Calculated properties

ordered Hf0.25Zr0.5Ti0.25O2 (Amm2), at 16 GPa
functional: MACE-MPA-0 (machine-learned potential)
cell volume per atom: 10 Å^3/atom

Pb4CI4 (I4/mmm)
functional: PET-MAD-S 1.6 (machine-learned potential)
cell volume per atom: 32 Å^3/atom

BaSrZr2O6 (P4/mmm)
functional: MACE-MPA-0+D3(BJ) (machine-learned potential)
cell volume per atom: 15 Å^3/atom

GdTa3O9 (P21/m)
functional: PBE+U
cell volume per atom: 13 Å^3/atom

GaAlSb2 (P3m1)
functional: r2SCAN
cell volume per atom: 29 Å^3/atom

GeSi2N4 (P21/m), -3% biaxial strain in the (001) plane
functional: PET-OMAD-S (machine-learned potential)
cell volume per atom: 11 Å^3/atom

Nb3P (I-42m), at 20 GPa
functional: PET-OMat-S (machine-learned potential)
cell volume per atom: 15 Å^3/atom

cubic aluminum nitride (F-43m)
functional: LDA
cell volume per atom: 10 Å^3/atom
measured: AlN (P63mc): volume = 10.43 Å³/atom (diffraction)

Hf3VAlSi3 (Pm)
functional: PET-OMat-S (machine-learned potential)
cell volume per atom: 17 Å^3/atom

Cd2Cu3S3Se2 (R3m)
functional: PBEsol
cell volume per atom: 21 Å^3/atom

Pd2Ge (P63/mmc)
functional: PET-OMAD-S (machine-learned potential)
cell volume per atom: 15 Å^3/atom

TiFe5Co6 (P2/m)
functional: EAM (force field)
cell volume per atom: 12 Å^3/atom

LiLa4AuO8 (Cmmm)
functional: vdW-DF-cx
cell volume per atom: 14 Å^3/atom
measured: volume = 14.80 Å³/atom (diffraction)

FeInO3 (R32), at 4 GPa
functional: PBEsol
cell volume per atom: 11 Å^3/atom
measured: FeInO3 (P63/mmc) at ambient pressure: volume = 11.67 Å³/atom (296 K, diffraction)

In4AsPSb2 (Pm)
functional: PBE+D3
cell volume per atom: 32 Å^3/atom

cubic lithium sulfide, +1% biaxial strain in the (001) plane
functional: AM05
cell volume per atom: 16 Å^3/atom
measured: unstrained Li2S (Fm-3m): volume = 15.62 Å³/atom (diffraction)